Computed values

compound  space group  case  functional  remark  result  expt.
orthorhombic TaSi  Pnma  -  GGA-PBEsol  -  volume 15.0 Å³ per atom  -
orthorhombic RuSi  Pnma  using the PtSi cell parameters  HSE  -  calculated band gap 0.00 eV  unstrained RuSi (P213): band gap = 0.31 eV (activated resistivity)
tetragonal Ag3RuY4  P4/mmm  -  r²SCAN  -  density 7.137 g/cm³; mean distance to the nearest neighbour 3.060 Å; lattice constant a 3.522 Å; lattice constant c 14.64 Å; mean distance from the Ag site to its 8 nearest neighbours 3.131 Å  -
cubic Ru2ZrSi  Fm-3m  at 1.5 GPa  EV93  -  calculated smallest direct gap 0.406 eV  -
Co3NiSi2  P-4m2  -  DFT-LDA  -  volume 11.6 Å³ per atom  -
trigonal Ag2SrSe2  P-3m1  -  PET-OMAD-S (machine-learned potential)  -  volume 23.7 Å³ per atom  -
tetragonal ZnAu2SiTe4  I-4  -  r²SCAN+rVV10  -  volume 28.7 Å³ per atom  -
rhombohedral CaSrS2O8  R-3  -  r²SCAN-L  -  electron effective mass 0.50 electron masses  -
orthorhombic SiS2  Pna2_1  -  DD-RSH-CAM  -  calculated smallest direct gap 4.960 eV  -
rhombohedral Hf2Pt2GeSn  R3m  -  GGA-PBEsol  -  volume 20.0 Å³ per atom  -
ScY2Ga2N5  R3m  -  GGA-PBEsol  doubtful  hole mass (harmonic mean over directions) 4.578 m_e  -
tetragonal Cu4Cd4As3P  I4mm  using the Mg4Cu4As3P cell parameters  DFT-LDA  -  density of states within about 0.4 eV of the Fermi level 0.263 states/eV per atom  -
monoclinic CuMgF4  P2_1/c  -  SevenNet-l3i5 (machine-learned potential)  -  volume 11.6 Å³ per atom  -
Ba2Ga2TaNbO10  P-1  -  HSE06+BSE  -  binding energy of the lowest direct exciton 0.814 eV; refractive index at 589 nm with excitons 2.188  -
Cd5SSeTe3  R3m  +1.6% uniaxial strain along [0001]  HSE  -  calculated smallest direct gap 0.912 eV; energy relative to the unstrained cell 1.483 meV/atom; uniaxial stress, positive in tension 0.939 GPa  -
CuC4N2H4Cl2  C2/m  at 3 GPa  MACE-MPA-0+D3(BJ) (machine-learned potential)  -  volume 10.6 Å³ per atom  CuC4N2H4Cl2 (C2/m) at ambient pressure: volume = 11.66 Å³/atom (293 K, diffraction)
ZnGaNO  Pca21  -  r²SCAN  -  static dielectric constant 9.7  -
tetragonal PdRu4Si5  P4/mmm  -  HSE  -  formation energy -0.71 eV per atom  -
orthorhombic AlSc2N3  Immm  -  r²SCAN  -  volume 10.5 Å³ per atom  -
tetragonal YOF  -  -  DFT-LDA  -  volume 12.7 Å³ per atom  YOF (R-3m): volume = 13.10 Å³/atom (diffraction)
YCu2Ga2  I4/mmm  -  GGA-PBEsol  -  density of states within about 0.2 eV of the Fermi level 0.457 states/eV per atom; shear modulus (Hill average) 40.98 GPa; Young's modulus (Hill average) 108.8 GPa; elastic constant C11 159.3 GPa; elastic constant C12 60.21 GPa; elastic constant C13 94.16 GPa  -
cubic double perovskite WZnBa2O6  -  -  HSE  -  calculated smallest direct gap 4.637 eV  -
tetragonal GaAgSc2  P4/mmm  -  SG4  -  formation energy -0.48 eV per atom  -
Cs5AgBr4  I4/mmm  -  r²SCAN  -  volume 49.9 Å³ per atom  -
HgZnTe2  I-42d  at 1.5 GPa  N12  -  volume 30.5 Å³ per atom  -
tetragonal Cu4NiPd  P4/mmm  -  r²SCAN  -  formation energy -0.01 eV per atom  -
Zr2S3Te  Pmn21  -  r²SCAN+rVV10  -  volume 25.9 Å³ per atom  -
hexagonal In3Ni3Pd2  P-62m  -  SOGGA11  -  density of states within about 0.2 eV of the Fermi level 0.601 states/eV per atom  -
Zr6PtSb2  P-62m  +2.4% biaxial strain in the (11-20) plane  GGA-PBEsol  -  volume 21.9 Å³ per atom  -
TiSi2C3  P3m1  -  PET-OMAD-S (machine-learned potential)  -  shear modulus (Hill average) 86.15 GPa; Young's modulus (Hill average) 224.4 GPa; elastic constant C11 363.5 GPa; elastic constant C12 106.3 GPa; elastic constant C13 90.14 GPa; elastic constant C33 404.1 GPa  -
trigonal ZnCuAu  P3m1  -  r²SCAN  -  formation energy -0.10 eV per atom  -
ScAgGa  P-6m2  +1.5% uniaxial strain along [1-100]  GGA-PBEsol  -  calculated band gap 0.00 eV  -